Q: What does r2SCAN+D3(BJ) give for the (11-20) surface of GaAl2PAs2 (P3m1) (4.0 Å film)?
A: The valence band maximum below the vacuum level is 5.9 eV.

Task: estimate the DFT (PBE) result for a film with its surfaces parallel to the (110) planes of cadmium(II) selenide (~9 Å thick, outermost Se replaced by S).
Answer: average nearest-neighbor distance 2.549 angstrom, thickness excluding van der Waals radii 6.601 angstrom and separation between a replacement atom and the closest atom in the rest of the thin film 2.515 angstrom

Q: What does DFT (PBE) give for the (11-20) InBNP surface (P3m1, trigonal) (slab thickness = 5.1 Å)?
A: The electron affinity (EA) is 4.6 eV.

Q: What does DFT (PBEsol) give for the (110) surface of TiFeSb (F-43m) (6.2 Å film)?
A: The γ_surf is 1.8 J/m².

Q: What does MACE-MPA-0+D3(BJ) (machine-learned potential) give for zinc aluminate spinel?
A: The V/N is 10 Å³/atom.
When it is measured, the volume is 9.44 Å³/atom (diffraction).

Q: What does DFT (PBEsol) give for the (100) EuMnCoAs2 surface (I-4m2, tetragonal) (slab thickness = 5.9 Å)?
A: The γ_surf is 1.5 J/m².

Task: estimate the GFN1-xTB (tight binding) result for a neutral Pt-on-Se antisite (site 8 of 8) in Pt5S2Se8 (P1) (30-atom cell).
Answer: DOS within ~0.4 eV of E_F 0.297 states/eV per atom

Task: estimate the r2SCAN meta-GGA result for a neutral copper-on-aluminum antisite defect (next to 5 Al, 3 Cu, 2 Mo and 2 Ta) in TaMo2Cu2Al6 (Cm, monoclinic) (33-atom supercell, elemental reference states) (remark: doubtful: it includes the strain energy of another functional's geometry).
Answer: energy of formation 1.2 eV

Q: What does r2SCAN meta-GGA give for the (010) surface of α-V2O5 (Pmmn) (5.8 Å film)?
A: The average nearest-neighbor distance is 1.701 angstrom, the vertical distance between the film's topmost and bottommost nuclei is 4.394 angstrom and the shortest interatomic distance d_min is 1.599 angstrom.

Q: What does DFT (PBE) give for YSc5N6 (C2/m, monoclinic)?
A: The V/N is 12 Å³/atom.

Task: estimate the DFT (PBEsol) result for a neutral aluminum vacancy (site 1 of 3) in ScIn2Al3N6 (P3m1, trigonal) (cell size N_atoms = 36) (remark: doubtful: the moment doesn't fit the electron count, so bands are partly filled on this k-mesh).
Answer: net spin magnetic moment per cell 2.84 μB and highest spin moment of any atom 0.472 μB

Q: What does DFT (PBEsol) give for ScAl2GaO6 (Cm, monoclinic)?
A: The mass density is 4.438 g cm⁻³, the average nearest-neighbor distance is 1.886 angstrom, the unit-cell edge length a is 10.86 angstrom, the cell length b is 2.957 angstrom, the unit cell dimension c is 6.405 angstrom and the conventional unit-cell parameter β is 105.8 degrees.

Q: What does DFT (PBE) give for the (0001) surface of β-Sn3N4 (P63/m) (3.5 Å film)?
A: The valence band maximum below the vacuum level is 6.1 eV.
Experiment gives Sn3N4 (Fd-3m) an ionisation energy of 5.9 eV (film).

Q: What does DFT (PBEsol) give for B2 NiMn (Pm-3m, cubic)?
A: The DOS within ~0.4 eV of E_F is 0.803 states/eV per atom, the spin polarization P close to the Fermi level is -40.90 % and the highest spin moment of any atom is 3.332 μB.

Task: estimate the DFT-LDA result for the (101) surface of CuBi2 (I4/mcm) (8.8 Å film).
Answer: electron work function 4.3 eV

Task: estimate the MACE-MPA-0+D3(BJ) (machine-learned potential) result for Mg4ZnO5 (I4/mmm).
Answer: bulk modulus B 163 GPa